Simulation summary

compound  space group  measured  functional  remark  result
In2GaAl2N5  R3m  -  r2SCAN+D3(BJ)-ATM  -  electron effective mass 0.16 m₀
orthorhombic TiRh2  Cmmm, No. 65  -  GAM  -  E_form -0.62 eV per atom
monoclinic Cs3RbBr8  Cm, No. 8  -  HSE06  -  maximum phonon frequency at Γ (simulation cell) 230.0 cm-1; alloy formation enthalpy from the C2/m parent compounds CsBr2 and RbBr2 1.845 meV per atom
tetragonal LaTi2Ir3  P4/mmm, No. 123  -  PBEsol  without LO-TO splitting  highest-frequency Γ mode without LO–TO splitting 322 cm-1
Cd2GeO4  C2/m  -  PBEsol  -  lowest Γ-point phonon frequency excluding acoustic modes (imaginary reported as negative) 69.92 cm-1
rhombohedral ScGeSbSe4  R3m, No. 160  -  rVV10  -  E_form -0.75 eV per atom
orthorhombic TaNb2Ge6  C222, No. 21  -  vdW-DF3-opt1  -  density of electronic states g(E) within roughly 0.2 eV on either side of the Fermi level 0.395 states/eV per atom
orthorhombic CuIr3  Cmmm, No. 65  -  r2SCAN  -  λ 0.902; mean free path le of conduction electrons at 300 K 2.676 nm
CdO  Fm-3m  highest zone-centre phonon 262 cm⁻¹ (rocksalt, infrared measurements)  AM05  without LO-TO splitting  highest-frequency Γ mode without LO–TO splitting 251 cm-1
LaRuIrGa2  I-4m2  -  PET-OMat-S (machine-learned potential)  -  lowest Γ-point phonon frequency excluding acoustic modes (imaginary reported as negative) 86.36 cm-1
CsNaCrCl6  P312  -  SevenNet-0 (machine-learned potential)  -  E_form -1.47 eV per atom
Ir4SbAs3Se4  R3  -  N12  doubtful  electron effective mass 0.40 m₀
cubic HfNiZn2  F-43m, No. 216  -  MACE-MPA-0 (machine-learned potential)  -  polycrystalline longitudinal sound velocity 4.202 km/s; polycrystalline shear wave velocity 1.946 km/s; Debye characteristic temperature from elastic data 265.3 K
orthorhombic Pt2B  Pnnm, No. 58  -  r2SCAN+SOC  -  density of electronic states g(E) within roughly 0.4 eV on either side of the Fermi level 0.316 states/eV per atom
monoclinic NbTe3Se8  C2/m, No. 12  -  rVV10  -  mean atomic volume 27.5 A^3/atom
cubic Ti2PdAu  Fm-3m, No. 225  -  PBEsol  -  density of electronic states g(E) within roughly 0.2 eV on either side of the Fermi level 1.616 states/eV per atom; average band velocity magnitude at EF 2.805 10⁵ m/s